Simulation summary

As3Li6Mo (C2/m, monoclinic)
functional: DFT (r2SCAN)
formation energy: -0.59 eV per atom

PtO2 (Pa-3)
functional: DFT (r2SCAN)
density: 12.67 g/cm³
energy above competing phases: 53 meV/atom
cohesive energy: 4.36 eV/atom
experiment: PtO2 (phase not stated): density 10.2 g/cm³ (298 K)

Br3IZr2 (Pmn21, orthorhombic)
functional: hybrid DFT (HSE06)
calculated least direct gap: 0.89 eV

rock-salt MnN (Fm-3m)
functional: DFT-PBE
largest atomic moment: 2.83 μB
magnetisation: 0.00 T
size of the spin polarisation at Fermi level: 0.0 %
lead of parallel spins over the best other order: -80 meV per magnetic atom
experiment: MnN (theta-MnN, tetragonally distorted NaCl type, I4/mmm): ordered moment 3.3 μB (for Mn, 300 K, neutron powder diffraction)

BrO3Sr2V (Pmmn, orthorhombic)
functional: r2SCAN+U+rVV10
volume: 16.7 Å³ per atom

CePtSi (P-6m2, hexagonal)
functional: DFT (r2SCAN)
volume: 21.4 Å³ per atom

Ba3RhH5 (I4/mcm)
functional: hybrid DFT (HSE06)
calculated least direct gap: 0.65 eV

BBa5Fe11O23 (P3, trigonal)
functional: DFT (r2SCAN)
formation energy: -2.15 eV per atom

CrMn15O24 (R-3, rhombohedral)
functional: r2SCAN+U
net magnetic moment: 1.57 μB per atom

ErPdPt2 (P4/mmm)
functional: DFT-PBE
formation energy: -1.01 eV per atom

Fe2Mn7O10 (P2, monoclinic)
functional: r2SCAN+U
remark: the magnetic order is undecided
net magnetic moment: 0.26 μB per atom

tetragonal BaTiO3 (P4mm)
functional: DFT (r2SCAN)
calculated band gap: 2.22 eV
experiment: band gap 3.2 eV (undoped)

BeN2Si (Pmc21, orthorhombic)
functional: DFT (r2SCAN)
density: 3.26 g/cm³
cohesive energy: 5.91 eV/atom
experiment: BeN2Si (wurtzite, P63mc): density 3.24 g/cm³ (calculated from lattice parameters, X-ray)

IrMgPtTa (Cm, monoclinic)
functional: DFT (r2SCAN)
volume: 16.4 Å³ per atom

F2Sr (P4/nmm, tetragonal)
functional: DFT (r2SCAN)
net magnetic moment: 0.00 μB per atom

hexagonal FeInO3 (P63/mmc, hexagonal)
functional: r2SCAN+U
magnetisation with spins free to turn: 0.00 T
lead of the lowest order, collinear or not, over parallel spins: 202 meV per magnetic atom